GW (G0W0@PBE) gives MgZnO2 [P3m1] a calculated Eg^dir of 3.585 eV. When MgZnO2 (alloy, P63mc) is measured, the band gap is 4.5 eV (film).
LAK gives lithium aluminum disulfide [#160] (using the LiAlSe2 cell parameters) a calculated Eg^dir of 1.870 eV.
DFT-PBEsol gives In2GaAl3N6 [#8] (-2.25% biaxial strain parallel to (001), zero out-of-plane strain) a calculated Eg^dir of 1.846 eV.
GW (G0W0@PBE) predicts that Sc2BN3 [#71] has a calculated Eg^dir of 2.167 eV.
GW (G0W0@PBE) predicts that 2H-SnS2 [P-3m1] (+1% uniaxial strain along [1-100]) has a calculated Eg^dir of 2.469 eV. When unstrained SnS2 (CdI2 type, P-3m1) is measured, the smallest direct gap is 2.88 eV (single crystal, forbidden direct transitions, optical absorption).
DFT-HSE06 gives SrSnO2 [#36] a calculated Eg^dir of 1.605 eV.
HSE06@PBE gives cubic perovskite lanthanum aluminium oxide ((001) biaxial strain, ε = +1.5%) a calculated Eg^dir of 5.119 eV. Experimentally, unstrained LaAlO3 (perovskite, R-3c) has a band gap of 5.6 eV.
PBE+D3(BJ) predicts that GeSiO4 [#20] has a calculated Eg^dir of 4.042 eV.
DFT-HSE06 gives AgH2N [I-4] a calculated Eg^dir of 1.177 eV.
DFT-PBEsol predicts that sinoite (disilicon dinitride oxide) ((010) biaxial strain, ε = -1.5%) has a calculated Eg^dir of 5.189 eV.
GFN1-xTB (tight binding) predicts that SnGe2Si5 [#156] (+1.6% biaxial strain parallel to (0001), zero out-of-plane strain) (remark: doubtful: the gap is so narrow that the bands may be crossed or inverted) has a calculated Eg^dir of 0.243 eV.
HSE06@PBE predicts that tetrabromogermane [#215] (+4.5% biaxial strain parallel to (001), zero out-of-plane strain) has a calculated Eg^dir of 3.786 eV.